Calculated properties

* tetragonal MgHg2Zn2Se5 in #119, point defect Cu(Zn), 1 in 10: r²SCAN lattice constant a 4.184 Å, lattice constant c 29.60 Å, mean distance from the doped site to its 4 nearest neighbours 2.428 Å, change in volume per atom -0.374 %
* MoRu2Ni2 in I4mm, W substituting for Mo, 1 in 5: r²SCAN lattice constant a 2.633 Å, lattice constant c 18.40 Å, mean distance from the doped site to its 12 nearest neighbours 2.671 Å, change in volume per atom 0.136 %
* monoclinic In7AlP2Sb6 in #6: r²SCAN lattice constant a 8.971 Å, lattice constant b 4.488 Å, lattice constant c 12.69 Å
* hexagonal TaMo3Se8 in #187, point defect Bi(Se) (site 3 of 4), 12.5% Bi: r2SCAN+D3(BJ) lattice constant a 3.339 Å, lattice constant c 26.56 Å, mean distance from the doped site to its 3 nearest neighbours 2.974 Å, change in volume per atom 2.348 %
* hexagonal CoFe in #187, point defect Mn(Fe), 1 in 18: r²SCAN lattice constant a 2.475 Å, lattice constant c 4.310 Å, mean distance from the doped site to its 12 nearest neighbours 2.544 Å, change in volume per atom 0.541 %
* CdZn5S6 in Cm: r²SCAN lattice constant a 20.15 Å, lattice constant b 3.851 Å, lattice constant c 6.332 Å
* tetragonal CsSrSb in #129: HSE lattice constant a 5.724 Å, lattice constant c 8.870 Å, density 3.911 g/cm³, mean distance to the nearest neighbour 3.515 Å, mean distance from Cs to its nearest neighbour 3.875 Å
* monoclinic Li2YBiTe4 in #10: r²SCAN lattice constant a 7.535 Å, lattice constant b 4.375 Å, lattice constant c 7.614 Å
* rutile SnO2 in #136, point defect Na(Sn), 6.25% Na: r²SCAN lattice constant a 4.797 Å, lattice constant c 3.203 Å, mean distance from the doped site to its 6 nearest neighbours 2.213 Å, change in volume per atom 1.650 %
* orthorhombic Cs2ZrI3Cl3 in #42, point defect Te(Cl) (site 2 of 2), 8.33% Te: HSE lattice constant a 11.29 Å, lattice constant b 11.49 Å, lattice constant c 11.78 Å, mean distance from the doped site to its nearest neighbour 2.840 Å, change in volume per atom 1.396 %
* tetragonal Ti2Ir2Co2ZnIn in #115, point defect Mg(Zn), 1 in 4: r²SCAN lattice constant a 4.321 Å, lattice constant c 6.127 Å, mean distance from the doped site to its 8 nearest neighbours 2.631 Å, change in volume per atom 0.608 %
* tetragonal MnFe9Pt2 in #123, point defect Ru(Fe) (site 3 of 4), 1 in 36: GGA-PBEsol (remark: doubtful) lattice constant a 3.585 Å, lattice constant c 10.87 Å, mean distance from the doped site to its 12 nearest neighbours 2.526 Å, change in volume per atom 0.803 %
* TiTa5 in P21/m, W substituting for Ti, 1 in 4: r²SCAN lattice constant a 5.706 Å, lattice constant b 4.657 Å, lattice constant c 8.527 Å, mean distance from the doped site to its 8 nearest neighbours 2.803 Å, change in volume per atom -0.342 %
* rhombohedral TaV2C2 in #166, point defect Zr(V), 1 in 14: r²SCAN lattice constant a 3.039 Å, lattice constant c 21.23 Å, mean distance from the doped site to its 3 nearest neighbours 2.198 Å, change in volume per atom 2.246 %
* Ga2S2Te in I41md, Pd substituting for Ga, 1 in 12: r²SCAN lattice constant a 7.185 Å, lattice constant c 10.16 Å, mean distance from the doped site to its 4 nearest neighbours 2.431 Å, change in volume per atom 0.618 %
* TaCu4Zn5 in P4/mmm: r²SCAN lattice constant a 2.858 Å, lattice constant c 16.03 Å
* tetragonal Fe6GaSi in #123, point defect Os(Fe) (site 2 of 3), 8.33% Os: GGA-PBEsol lattice constant a 3.971 Å, lattice constant c 5.658 Å, mean distance from the doped site to its 8 nearest neighbours 2.499 Å, change in volume per atom 1.695 %
* InCu3Ga4O8 in Pmm2, Pb substituting for Ga (site 1 of 2), 1 in 8: r²SCAN lattice constant a 3.038 Å, lattice constant b 12.00 Å, lattice constant c 5.261 Å, mean distance from the doped site to its 6 nearest neighbours 2.204 Å, change in volume per atom 5.498 %
* MgTe in F-43m, Cl substituting for Te, 1 in 16: r²SCAN lattice constant a 6.445 Å, mean distance from the doped site to its 4 nearest neighbours 2.708 Å, change in volume per atom -0.948 %
* hexagonal Ga2AlN2P in #186, point defect C(P), 1 in 6: r²SCAN lattice constant a 3.323 Å, lattice constant c 16.57 Å, mean distance from the doped site to its 4 nearest neighbours 1.950 Å, change in volume per atom -3.384 %
* monoclinic CaAgGa4 in #12: r²SCAN lattice constant a 9.675 Å, lattice constant b 6.217 Å, lattice constant c 8.131 Å, density 5.991 g/cm³, mean distance to the nearest neighbour 2.654 Å, β of the conventional cell 104.6 °
* orthorhombic SrLa2O4 in #63, point defect S(O) (next to 2 La and 2 Sr), 1 in 16: r²SCAN lattice constant a 3.567 Å, lattice constant b 11.99 Å, lattice constant c 11.88 Å, mean distance from the doped site to its 4 nearest neighbours 2.814 Å, change in volume per atom 4.390 %
* B11 TiAg in P4/nmm, In substituting for Ag, 1 in 16: r²SCAN lattice constant a 2.908 Å, lattice constant c 8.164 Å, mean distance from the doped site to its 12 nearest neighbours 2.950 Å, change in volume per atom 0.763 %
* Zr5NbC5 in C2/m, Na substituting for Zr (site 1 of 3), 1 in 15: r²SCAN lattice constant a 10.43 Å, lattice constant b 4.650 Å, lattice constant c 6.654 Å, mean distance from the doped site to its 4 nearest neighbours 2.442 Å, change in volume per atom 0.344 %
* CaCu5-type NdPt5: GGA-PBEsol lattice constant a 5.340 Å, lattice constant c 4.372 Å; vs experiment: a = 5.35, c = 4.39 Å (quoted from Pearson's handbooks)
* Sr2MnPt3Si4 in C222, Pd substituting for Pt (4-fold site), 1 in 9: r²SCAN lattice constant a 6.041 Å, lattice constant b 6.053 Å, lattice constant c 10.12 Å, mean distance from the doped site to its 4 nearest neighbours 2.536 Å, change in volume per atom 0.274 %
* monoclinic CdZnTe2 in #8: GGA-PBEsol lattice constant a 7.654 Å, lattice constant b 4.425 Å, lattice constant c 14.66 Å, density 5.793 g/cm³, mean distance to the nearest neighbour 2.693 Å, mean distance from Te to its 4 nearest neighbours 2.724 Å
* NbVCr4 in F-43m: r²SCAN lattice constant a 6.779 Å, density 7.501 g/cm³, mean distance to the nearest neighbour 2.531 Å, mean distance from V to its 16 nearest neighbours 2.841 Å
* rhombohedral LiFeTi2O6 in #146, point defect Zn(Li), 1 in 4: r²SCAN (remark: not the ground state) lattice constant a 5.039 Å, lattice constant c 13.79 Å, mean distance from the doped site to its 6 nearest neighbours 2.122 Å, change in volume per atom 0.673 %
* orthorhombic In2PSb in #46: r²SCAN lattice constant a 8.806 Å, lattice constant b 8.829 Å, lattice constant c 12.47 Å
* Zn3Al in R-3m: r²SCAN lattice constant a 2.817 Å, lattice constant c 25.86 Å, density 6.254 g/cm³, mean distance to the nearest neighbour 2.687 Å, shortest distance between two atoms 2.673 Å
* tetragonal ErSF in #129: GGA-PBEsol (remark: not the ground state) lattice constant a 3.721 Å, lattice constant c 6.749 Å, density 7.760 g/cm³, mean distance to the nearest neighbour 2.530 Å, shortest distance between two atoms 2.403 Å; vs experiment: a = 3.74, c = 6.78 Å (α (PbFCl type), X-ray powder diffraction), density = 7.63 g/cm³ (tetragonal PbFCl type, X-ray density)